First-principles data

According to HSE06 hybrid DFT, a two-dimensional structure of MoZrTaSe6 has a largest atomic spin magnetic moment of 2.085 Bohr magnetons.
At the PBE+U level, CaLaFe3O7 (Cmm2) shows a largest atomic spin magnetic moment of 4.160 Bohr magnetons.
At the r2SCAN meta-GGA level, Mg2FeGaO5 (Ima2, no. 46) shows a largest atomic spin magnetic moment of 4.010 Bohr magnetons.
According to r2SCAN meta-GGA, AgCoAlF6 (P321, no. 150) has a largest atomic spin magnetic moment of 2.790 Bohr magnetons.
At the DFT (PBE) level, FeF2 (P42/mnm) shows a largest atomic spin magnetic moment of 3.504 Bohr magnetons. Experiment gives it an ordered moment of 4 μB (for Fe, 23 K).
At the PBE+D3(BJ) level, TiNbI8 (C2, no. 5) shows a largest atomic spin magnetic moment of 0.701 Bohr magnetons.
At the r²SCAN+rVV10 level, ordered MnSe0.25Te0.75 (P4mm, no. 99) (+1% biaxial strain in the (001) plane, other dimensions held) shows a largest atomic spin magnetic moment of 4.046 Bohr magnetons.
At the DFT (PBE) level, BaSrCr2O6 (Fm-3m, no. 225) (+2% biaxial strain in the (001) plane) (remark: doubtful: differences from other cells or methods may come from unequal k-meshes, smearings or other settings) shows a largest atomic spin magnetic moment of 1.415 Bohr magnetons.
At the DFT (PBE) level, LuMn4P12 (Im-3, no. 204) shows a largest atomic spin magnetic moment of 1.310 Bohr magnetons.
According to DFT (PBEsol), Ca2TiMnO6 (P4/mmm) has a largest atomic spin magnetic moment of 2.281 Bohr magnetons.
At the PBE+D3(BJ) level, chromium diiodide (P2_1, no. 4) (-3% uniaxial strain along [100], other dimensions held) shows a largest atomic spin magnetic moment of 3.368 Bohr magnetons, an elastic strain energy of 6.397 meV/atom and a uniaxial stress (+ tensile, − compressive) of -2.076 GPa. As measured, unstrained CrI2 (Cmc21) has an ordered moment of 2.95 μB (for Cr, 8 K, time-of-flight neutron powder diffraction).
According to DFT (PBE), Ba2LaRuO6 (R-3, no. 148) (at 2.5 GPa) has a largest atomic spin magnetic moment of 1.987 Bohr magnetons. Experimentally, Ba2LaRuO6 (P-1) at ambient pressure has an ordered moment of 1.96 μB (powder, for Ru, neutron diffraction).